Computed values

crystal	space group	system	method	remark	result	experiment
SrAgSi	I4̄m2, No. 119	-	DFT-PBEsol	-	bulk elastic modulus 56 GPa	-
α-Ti	P63/mmc	+1.2% biaxial strain in the (10-10) plane	PET-MAD-S 1.6 (machine-learned potential)	-	average volume per atom 17.7 Å^3/atom	unstrained Ti (P63/mmc): volume = 17.66 Å³/atom (diffraction)
Ti4GaGe	P-6m2	on the lattice of Ti4GaSn	hybrid DFT (HSE06)	-	computed band gap Eg 0.00 eV	-
Mn₂CoGe	F4̄3m, No. 216	-2% isotropic strain within the (001) plane	DFT (r2SCAN)	doubtful: the run may have ended in a false, metastable or unconverged electronic or spin state	lowest q = 0 optical phonon frequency ν_opt (minus sign if imaginary) 155.1 1/cm	-
CoPdNi₄	Cmmm, No. 65	+1.5% isotropic strain within the (001) plane	EAM (force field)	without LO-TO splitting	top zone-centre optical mode 290 1/cm	-
La₂AgCu₃	Pmm2, No. 25	-	hybrid DFT (HSE06)	-	computed band gap Eg 0.00 eV	-
InGaAl₄N₅As	Cm, No. 8	-	PET-OMat-S (machine-learned potential)	-	ΔHf -0.77 eV per atom	-
TiTaV₂Ge₂	P4mm, No. 99	-	DFT-PBEsol	-	lowest q = 0 optical phonon frequency ν_opt (minus sign if imaginary) 94.32 1/cm	-